With PET-OMAD-S+D3(BJ) (machine-learned potential), we obtain for BeCl2 in P-3m1 a volume per atom of 16.6 Å³/atom. Measurements on BeCl2 (Ibam) find a volume of 22.58 Å³/atom (diffraction). Calculations on an ultrathin sheet of AgP2BiSe6 with revPBE+D3(BJ) (remark: doubtful) yield an ionization energy of 5.57 eV. Calculations on ordered Cs0.5Rb1.5HBr in I4/mmm with GGA-PBE yield a Debye temperature (elastic) of 145.3 K. Calculations on B13Ge2 in R-3m with GGA-PBE yield a formation enthalpy of 0.34 eV/atom. Calculations on ScTaO4 in Pc with SevenNet-0 (machine-learned potential) yield a volume per atom of 11.2 Å³/atom. Calculations on Cd3Sn5O8 in P4mm with HSEsol yield a calculated VBM–CBM gap of 0.47 eV. With r²SCAN, we obtain for AuIn3 in P4/mmm a formation enthalpy of -0.08 eV/atom. Calculations on Fe4Co5Pt in Cmmm with GGA-PBEsol yield a lattice constant a of 2.797 angstrom, a cell parameter along the b axis of 4.120 angstrom, a lattice parameter c of 19.93 angstrom, a D_calc of 10.31 g/cc, an average nearest-neighbor distance ⟨d_NN⟩ of 2.394 angstrom and a smallest first-neighbour distance of iron of 2.366 angstrom. Calculations on ordered Sr0.5Ca0.5ZrO3 in Imm2 (at p = 5 GPa) with LDA yield a frequency of the lowest Γ-point optical mode (negative values denote imaginary frequencies) of -58.59 1/cm, an average high-frequency dielectric constant of 4.673 and an orientationally averaged refractive index in the long-wavelength limit of 2.162. Calculations on ordered Ta0.5Nb0.5As0.5P0.5 in Imm2 (ε_biax = -0.75% in the (001) plane) with MACE-MPA-0 (machine-learned potential) yield a volume per atom of 16.4 Å³/atom. Calculations on β-Si3N4 with revPBE+D3(BJ) (remark: doubtful: it includes the strain energy of another functional's geometry) yield an energy difference ΔE with respect to the P31c phase of -5.78 meV per atom. With GGA-PBE, we obtain for RuIr2Co in C2/m (ε_biax = +1.6% in the (001) plane) a lattice constant a of 8.984 angstrom, a cell parameter along the b axis of 2.732 angstrom, a lattice parameter c of 4.580 angstrom, a D_calc of 16.39 g/cc, an average nearest-neighbor distance ⟨d_NN⟩ of 2.655 angstrom and a smallest first-neighbour distance of iridium of 2.644 angstrom. With GGA-PBEsol, we obtain for ZrS2 in P42/nmc a formation enthalpy of -1.40 eV/atom. In the lab, ZrS2 (hexagonal, P-3m1) shows a formation enthalpy of -577.4 kJ/mol (298 K). Calculations on Pt4Ni4Ge3V5 in Pm with GGA-PBEsol yield a mean radius of the first coordination shell around the vanadium site of 2.608 angstrom. With GGA-PBE, we obtain for AlB5P6 in Cm (+1.6% uniaxial strain along [100], other dimensions held) a calculated VBM–CBM gap of 1.08 eV. With SevenNet-l3i5 (machine-learned potential), we obtain for ordered BaZr0.5Ti0.5O3 in Fm-3m (at p = 5 GPa) a volume per atom of 13.8 Å³/atom. With PET-MAD-S 1.6 (machine-learned potential), we obtain for ordered GeSe0.5Te0.5 in P4/mmm (at p = 1 GPa) a volume per atom of 24.2 Å³/atom. With GGA-PBEsol, we obtain for an ultrathin sheet of MoSeTe (remark: doubtful) an E_vac − E_CBM of 4.65 eV. Calculations on InGa2AlO6 in Cm with MACE-MPA-0 (machine-learned potential) yield a bulk modulus K of 141 GPa. Calculations on ordered In0.875Al0.125As0.75Sb0.25 in Pm with PET-OMat-S (machine-learned potential) yield a volume per atom of 30.5 Å³/atom. With PBE0@PBE, we obtain for YAH (YAlO3) (+4.5% biaxial strain in (11-20), no Poisson relaxation) a calculated VBM–CBM gap of 5.40 eV. Calculations on ZrO2 in Pca21 with MACE-MPA-0 (machine-learned potential) yield a volume per atom of 11.8 Å³/atom. In the lab, ZrO2 (Pca21) shows a volume of 11.28 Å³/atom (diffraction). With BLYP, we obtain for ordered YAl0.5Ga0.5O3 in R3 (remark: doubtful: it includes the strain energy of another functional's geometry) a formation enthalpy of -3.08 eV/atom. Calculations on rutile GeO2 in P42/mnm (+2.25% biaxial strain in the (001) plane) with GW (G0W0 from PBEsol) yield a calculated smallest direct gap of 2.907 eV. When unstrained GeO2 (rutile, P42/mnm) is measured, the optical gap is 5.35 eV (direct-allowed transition). With SevenNet-l3i5 (machine-learned potential), we obtain for an ultrathin sheet of MoTe2 (in-plane uniaxial ε = +1.5%, ⊥ shortest lattice translation) a total energy per atom referenced to zero strain of 1.060 meV per atom and a uniaxial stress as force per unit width (positive for tension) of 0.623 N/m. Calculations on ordered PbS0.2Se0.8 in R-3m with PET-OMat-S (machine-learned potential) yield a formation enthalpy of -0.56 eV/atom. With CHGNet 0.3.0 (machine-learned potential), we obtain for HfWCo in Fmmm (+1.5% biaxial strain in (100), no Poisson relaxation) a total energy per atom referenced to zero strain of 9.954 meV per atom and an average in-plane stress (tensile positive) of 6.913 GPa. With GGA-PBEsol, we obtain for Ru3AuAlB7 in Pm a volume per atom of 10.1 Å³/atom. Calculations on CoFe in Fd-3m with GGA-PBEsol yield a spin polarisation of the electronic states near the Fermi level of -4.72 %, a largest local magnetic moment (spin contribution) of 1.992 μ_B and a configurational energy (R-3m ordering taken as zero) of 0.221 meV per atom. Measurements on CoFe (Pm-3m) find an ordered moment of 2.9 μB (for Fe). With GGA-PBE, we obtain for HgSrN in P42/mmc a formation enthalpy of -0.06 eV/atom. With LDA, we obtain for L10 AuCu a formation enthalpy of -0.06 eV/atom. Measurements on AuCu (P4/mmm) find a formation enthalpy of -18 kJ/mol (at 320 K, by liquid tin solution calorimetry). With GGA-PBEsol, we obtain for Ti6GaSb in P-6m2 (remark: doubtful: it includes the strain energy of another functional's geometry) a formation enthalpy of -0.37 eV/atom.